DFT results

Crystal & Space group & System & measured & Method & Remark & net magnetic moment μ [μ_B/atom] \\
\hline
monoclinic FeGaO$_4$ & No. 14 & - & - & vdW-DF-cx & not the ground state & 0.50 \\
trigonal V$_2$MnS$_4$Se$_2$ & No. 156 & - & - & r2SCAN+rVV10 & - & 0.54 \\
tetragonal UPdSb$_2$ & No. 129 & +3% biaxial strain parallel to (001), zero out-of-plane strain & - & HSE12s & - & 0.00 \\
tetragonal CoNi$_2$Ge & No. 123 & fixed CoNi$_2$Sn cell & - & r²SCAN & - & 0.66 \\
tetragonal TiFe$_2$Al & No. 123 & -2.25% equibiaxial strain in (100) & unstrained TiFe2Al (phase not stated): saturation moment per atom 0.0275 μB (4.2 K) & PBEsol+SOC & - & 0.14 \\
rhombohedral Fe$_5$Co$_2$Pt & No. 160 & fixed Fe$_5$Co$_2$Ni cell & - & HSE & - & 2.44 \\
MoCo5Al2 & R-3m & - & - & LDA & doubtful: the run may have ended in a false, metastable or unconverged electronic or spin state & 0.17 \\
hexagonal MnFeGe & No. 194 & at 9 GPa & - & LDA & - & 0.86 \\
monoclinic Cu$_4$NiSi$_2$S$_7$ & No. 5 & at 1.5 GPa & - & r²SCAN & - & 0.14 \\
orthorhombic CrBrI$_2$ & No. 38 & - & - & N12-SX & not the ground state & 0.75 \\
AlMn & P4/mmm & - & - & WC & not the ground state & 0.00 \\
tetragonal TiTe$_3$ & No. 123 & -2% equibiaxial strain in (110) & - & HSE & - & 0.49 \\
orthorhombic BaYb$_2$NiO$_5$ & No. 71 & ε_[001] = +0.75%, uniaxial & - & HSE & 4f moments left out & 0.22 \\
Co3N & P6322 & +0.8% biaxial strain in the (10-10) plane & - & HSEsol & - & 1.00 \\
tetragonal BaCeCo$_2$O$_6$ & No. 123 & - & - & rev-vdW-DF2 & doubtful & 0.17 \\
cubic MnCo$_7$ & No. 225 & +2% equibiaxial strain in (001) & - & MGGAC & - & 1.94 \\
tetragonal PuIn$_3$ & No. 123 & - & - & GGA-PBEsol & not the ground state & 0.00 \\
monoclinic Pt$_2$Pd$_2$Co$_5$ & No. 12 & - & - & GGA-PBEsol & - & 1.16 \\
trigonal RbCoO$_6$Br & No. 149 & - & - & r²SCAN & - & 0.11 \\
cubic Y$_2$Mo$_2$O$_7$ & No. 227 & - & - & GGA-PBEsol & - & 0.36 \\
rhombohedral Mo$_3$Co$_2$Cu$_3$ & No. 155 & fixed Mo$_3$Ir$_2$Cu$_3$ cell & - & vdW-DF2 & - & 0.16 \\
NbV2Sn6 & C222 & - & - & optB88-vdW & - & 0.18 \\
L21 Co$_2$FeGa & - & - & saturation moment per atom 1.292 μB & r2SCAN+SOC & - & 1.29 \\
monoclinic PtVSe2Te2 & Cm & up-up-down spin configuration & - & HSE06+D3(BJ) & - & 0.06 \\
MnB4 & Immm & +1.5% biaxial strain in the (001) plane & - & r²SCAN & - & 0.13 \\
cubic Sc$_3$FeIn & No. 221 & fixed La$_3$FeIn cell & - & r²SCAN & - & 0.01 \\
orthorhombic CoFe$_5$ & No. 38 & ε_[100] = +0.8%, uniaxial & - & GGA-PBEsol & doubtful & 0.08 \\
double perovskite Ba2CoWO6 & - & - & saturation moment per atom 0.21 μB (in a saturating field, 1.6 K, pulsed-field magnetization) & GGA-PBEsol & - & 0.30 \\
trigonal TlNiAlF$_6$ & No. 149 & +3.6% equibiaxial strain in (0001) & - & mTASK & - & 0.22 \\
orthorhombic LaCrC$_2$ & No. 38 & parallel (FM) spin order & - & GGA-PBEsol & - & 0.29 \\
VBr$_3$ & - & two-dimensional (2D) nanosheet & - & HSE & - & 0.50 \\
cubic InCr$_4$NiSe$_8$ & No. 216 & ε_[001] = +1.5%, uniaxial & - & r²SCAN & - & 0.93 \\